HSE06 hybrid DFT gives MgYCu₂ in Fm3̄m, No. 225 (remark: without LO-TO splitting) a highest optical phonon frequency at Γ of 228 cm-1.
HSE06+D3 predicts that NO₂ in Im3̄, No. 204 (at 2 GPa) has an average volume per atom of 11.7 Å³ per atom. When NO2 (Im-3) at ambient pressure is measured, the volume is 12.94 Å³/atom (100 K, diffraction).
DFT (PBEsol) predicts that ilmenite-type ZnSnO3 in R-3 (+1.2% uniaxial strain along [0001]) has an average volume per atom of 11.5 Å³ per atom.
r2SCAN meta-GGA predicts that Ra2HgSeO6 in Fm-3m has a density of electronic states g(E) within roughly 0.2 eV on either side of the Fermi level of 0.602 states/eV per atom.
DFT (PBEsol) gives MgTiO₃ in Cmc2₁, No. 36 a bulk modulus B0 of 165 GPa. Measurements on MgTiO3 (R-3) find a bulk modulus of 161 GPa (single crystal, high-pressure single-crystal X-ray diffraction).
PBEsol+DMFT gives Ta3Nb2CN4 in P3m1 a largest lasting magnetic moment of any d shell in the paramagnetic regime of 0.106 μB, a maximum instantaneous local moment of a d shell of 1.623 μB and an effective mass enhancement of 1.035.
DFT (PBEsol) gives Ag2VPO6 in C2/m (remark: without LO-TO splitting) a highest optical phonon frequency at Γ of 1033 cm-1.
r2SCAN meta-GGA gives BeNa₂SnS₄ in I4̄, No. 82 a static dielectric constant of 8.1.